First-principles data

ScN (P63mc) (on the lattice of InN) was studied in PBEsol (remark: without LO-TO splitting), where its ω_max(Γ) equals 520 1/cm. Experimentally, ScN (Fm-3m) has a highest zone-centre phonon of 340.7 cm⁻¹ (film, spectroscopic ellipsometry).
BaCaTa2O6 (I-42m) was studied in r2SCAN (remark: doubtful: it includes the strain energy of another functional's geometry), where its formation energy equals -3.08 eV/atom.
α-quartz GeO₂ was studied in PBEsol (remark: without LO-TO splitting), where its ω_max(Γ) equals 902 1/cm. When GeO2 (P3221) is measured, the highest zone-centre phonon is 960 cm⁻¹ (Raman).
rhombohedral CdZn₄S₃Se₂ (R3m) was studied in r2SCAN, where its electron effective mass equals 0.16 m_e.
Within LDA, monoclinic Li₂TaNbO₆ (C2) is found to have a formation energy of -2.88 eV/atom.
Within PBEsol, trigonal RuAgCu (P3m1) (remark: doubtful) is found to have a mean magnitude of the group velocity on the Fermi surface of 3.754 10⁵ m/s.
Within PBEsol, PbCa3O4 (C2/m) is found to have a crystal density of 5.577 g/cm3, a mean nearest-neighbour distance of 2.377 Å, an a of 11.48 Å, a length of lattice vector b of 3.439 Å, a c of 6.003 Å and an angle β between the conventional lattice vectors a and c of 100.4 degrees.
trigonal CdH₂O₂ (P-3m1) was studied in r²SCAN+rVV10, where its crystal density equals 5.006 g/cm3, its mean nearest-neighbour distance equals 1.238 Å, its a equals 3.511 Å, its c equals 4.551 Å and its mean Cd-site bond distance (CN = 6) equals 2.311 Å. When it is measured, the density is 4.79 g/cm³ (hexagonal) and a = 3.48, c = 4.67 Å (CdI2 type).
Within PBEsol, a sheet of Bi4SSe5 (remark: doubtful) is found to have an E_vac − E_VBM of 5.94 eV.
Within PBEsol, tetragonal K₂TaNbO₆ (P4/mmm) is found to have an a of 3.988 Å, a c of 7.977 Å, a crystal density of 5.864 g/cm3 and a mean nearest-neighbour distance of 2.157 Å.
monoclinic Pt₂Pd₂GeSi₃ (Pm) was studied in r2SCAN, where its atomic volume equals 15.3 Å^3/atom.
Within PBE, hexagonal LuMnSi₃ (P6₃/mmc) is found to have an a of 5.770 Å and a c of 5.379 Å.
tetragonal Pb₂CuZnO₄ (P4/mmm) was studied in MACE-MPA-0 (machine-learned potential), where its atomic volume equals 16.3 Å^3/atom.
B2 CsBr was studied in LDA, where its formation energy equals -2.06 eV/atom. When CsBr (Pm-3m) is measured, the formation enthalpy is -405.8 kJ/mol, or -2.103 eV/atom (298 K).
beta-SnS (Cmcm) was studied in rev-vdW-DF2, where its crystal density equals 5.190 g/cm3, its mean nearest-neighbour distance equals 2.604 Å, its a equals 4.085 Å, its length of lattice vector b equals 11.52 Å, its c equals 4.102 Å and its mean S-site bond distance (CN = 5) equals 2.847 Å. When SnS (GeS type, Pnma) is measured, the density is 5.19 g/cm³ (X-ray density, X-ray diffraction).
orthorhombic ZrMo₃N₄ (Cmmm) was studied in PBE, where its near-Fermi-level density of states (DOS, window half-width ≈ 0.2 eV) equals 0.650 states/eV per atom.
rhombohedral Li₂CoMn₃O₈ (R3m) (+1% biaxial strain in the (0001) plane) was studied in PBE+U, where its maximum local spin moment equals 2.869 μ_B.
Within PBE, ilmenite LiNbO₃ is found to have a calculated band gap of 3.98 eV. Experiment gives LiNbO3 (R3c) a band gap of 4.0 eV (approximate).
orthorhombic ordered PbS₀.₁₂₅Se₀.₈₇₅ (Amm2) (-1% uniaxial strain along [100]) was studied in rev-vdW-DF2, where its distance from S to its farthest first-shell neighbor equals 3.164 Å and its mean transverse normal strain equals 0.065 %.
Within PBEsol, Fe2Si3 (P-4c2) (+1.5% biaxial strain in the (001) plane) (remark: doubtful) is found to have a total energy per atom referenced to zero strain of 6.603 meV/atom.
rhombohedral PbHgSSe (R3m) (at 3 GPa) was studied in rev-vdW-DF2, where its atomic volume equals 29.9 Å^3/atom.
Within rev-vdW-DF2, orthorhombic ordered ZnS₀.₅Se₀.₅ (Amm2) is found to have a crystal density of 5.009 g/cm3, a mean nearest-neighbour distance of 2.483 Å, an a of 3.590 Å, a length of lattice vector b of 3.571 Å, a c of 12.51 Å and a mean Zn-site bond distance (CN = 5) of 2.560 Å.
TiSi2 (Fm-3m) was studied in PET-OMat-S (machine-learned potential), where its atomic volume equals 17.4 Å^3/atom. In experiments on TiSi2 (Fddd), the volume is 14.14 Å³/atom (diffraction).
Within PET-MAD-S 1.6 (machine-learned potential), rhombohedral ordered Si₀.₅Ge₀.₅ (R-3m) is found to have a polycrystalline shear modulus in the Voigt-Reuss-Hill approximation of 47.36 GPa, a Hill-averaged Young's modulus of 118.3 GPa, a single-crystal elastic constant C11 of 149.1 GPa, a single-crystal elastic constant C12 of 47.98 GPa, a single-crystal elastic constant C13 of 39.05 GPa and a single-crystal elastic constant C33 of 155.4 GPa.